{"formula": "Hf2MnPt9", "sg": "P4/mmm", "case": "without spin polarization", "xc": "PBEsol", "volume [Å³/atom]": 15.3}
{"formula": "C22F14", "sg": "P2_1/c", "case": "(010) biaxial strain, ε = -3%", "xc": "rVV10", "volume [Å³/atom]": 10.7, "measured": "unstrained C22F14 (P21/c): volume = 11.07 Å³/atom (173 K, diffraction)"}
{"formula": "Ta3Ag", "sg": "Pm-3n", "xc": "OFR2", "volume [Å³/atom]": 17.4}
{"formula": "Hf2SnO", "sg": "Cc", "xc": "MS-B86bl", "volume [Å³/atom]": 18.0}
{"formula": "Fe4Co3PdB4", "sg": "Amm2", "xc": "r2SCAN", "volume [Å³/atom]": 9.4}
{"formula": "Mg4Mo3WN8", "sg": "Imm2", "case": "-2% biaxial strain in the (001) plane", "xc": "r2SCAN", "volume [Å³/atom]": 9.4}
{"formula": "Ba8Cu3Au3Zn2", "sg": "Fmm2", "case": "Fmm2 atomic arrangement with 25% mixed pairs", "xc": "PET-OMat-S (machine-learned potential)", "volume [Å³/atom]": 34.5}
{"formula": "CdYCu4", "sg": "F-43m", "xc": "PET-MAD-S 1.6 (machine-learned potential)", "volume [Å³/atom]": 15.2}
{"formula": "TaW2Ti4Cu2", "sg": "C2/m", "xc": "EAM (force field)", "remark": "doubtful: it relaxed to a cell whose proportions differ from the given one's by over 8%", "volume [Å³/atom]": 16.4}
{"formula": "Ti2Co4AlCu", "sg": "P4/mmm", "case": "under 10 GPa pressure", "xc": "r2SCAN", "volume [Å³/atom]": 11.2}
{"formula": "Zr6Co4AgAu", "sg": "I4/mmm", "case": "+1% [001] uniaxial strain", "xc": "PBEsol", "volume [Å³/atom]": 16.7}
{"formula": "HgI", "sg": "F-43m", "case": "at 0.5 GPa", "xc": "r2SCAN+D3(BJ)", "volume [Å³/atom]": 44.8, "measured": "HgI (I4/mmm) at ambient pressure: volume = 34.92 Å³/atom (150 K, diffraction)"}
{"formula": "BaLaNiSbO6", "sg": "Cm", "case": "under 8 GPa pressure", "xc": "PBEsol", "volume [Å³/atom]": 12.2}
{"formula": "UPtP2", "sg": "P4/nmm", "xc": "PET-OMat-S (machine-learned potential)", "volume [Å³/atom]": 17.0}
{"formula": "C6H12N2S4", "sg": "P-1", "xc": "LDA", "volume [Å³/atom]": 9.5}
{"formula": "MgTe", "sg": "F-43m", "case": "-0.5% biaxial strain in the (110) plane", "xc": "PET-MAD-S 1.6 (machine-learned potential)", "volume [Å³/atom]": 33.5, "measured": "unstrained MgTe (P63mc): volume = 32.42 Å³/atom (diffraction)"}
{"formula": "Ta7Ru", "sg": "Im-3m", "xc": "HSE06", "volume [Å³/atom]": 17.3}
{"formula": "C6Cl4O2", "sg": "P21/c", "case": "at 4.5 GPa", "xc": "rVV10", "volume [Å³/atom]": 13.9, "measured": "C6Cl4O2 (P21/c) at ambient pressure: volume = 17.01 Å³/atom (100 K, diffraction)"}
{"formula": "Be3Mg3SeTe5", "sg": "P3m1", "xc": "MACE-MPA-0 (machine-learned potential)", "volume [Å³/atom]": 27.3}
{"formula": "TiNiAl2", "sg": "P4/mmm", "xc": "MS-PBEl", "volume [Å³/atom]": 14.0}
{"formula": "CuBS2", "sg": "I-42d", "case": "(100) biaxial strain, ε = +1.6%", "xc": "PBEsol", "volume [Å³/atom]": 14.1}
{"formula": "Pb4Cd2Se5Te", "sg": "P-3m1", "xc": "B3LYP", "volume [Å³/atom]": 29.7}
{"formula": "Mn2Fe2Co3", "sg": "R3m", "xc": "MEAM (force field)", "volume [Å³/atom]": 11.7}
{"formula": "PdNb2S6", "sg": "C2/m", "xc": "r2SCAN+D3(BJ)", "volume [Å³/atom]": 19.3}